First-principles data

cubic STO [Pm3̄m, No. 221] (at 8 GPa) was studied in GW (G0W0 from PBE), where its theoretical smallest direct gap equals 3.694 eV. When SrTiO3 (Pm-3m) at ambient pressure is measured, the smallest direct gap is 3.85 eV (spectroscopic ellipsometry at room temperature).